First-principles data

| formula | symmetry | method | result | measured |
|---|---|---|---|---|
| NbS2Cl2 | C2/m | r2SCAN+rVV10 with independent particles and r2SCAN+rVV10's gap, where absorption reaches 1 per μm | photon energy at which the absorption coefficient reaches 1 μm⁻¹ 2.24 eV | - |
| RaB2S4 | I422 | HSE06 | computed direct gap Eg^dir 3.80 eV | - |
| B2 ScPd | - | r2SCAN | enthalpy of formation -0.91 eV/atom | formation enthalpy = -178 kJ/mol (give or take 0.023, by direct synthesis calorimetry) |
| GePSe | C2 | r2SCAN+rVV10 | highest hole effective mass in any crystal direction 1.62 mₑ; VB1–VB2 splitting at the VBM 0.54 eV; minimum energy separation to the next conduction band for states near the CBM 0.49 eV; minimum energy spacing between the highest and second-highest valence bands near the band edge 0.35 eV; avg. intralayer hole eff. mass 1.00 mₑ | - |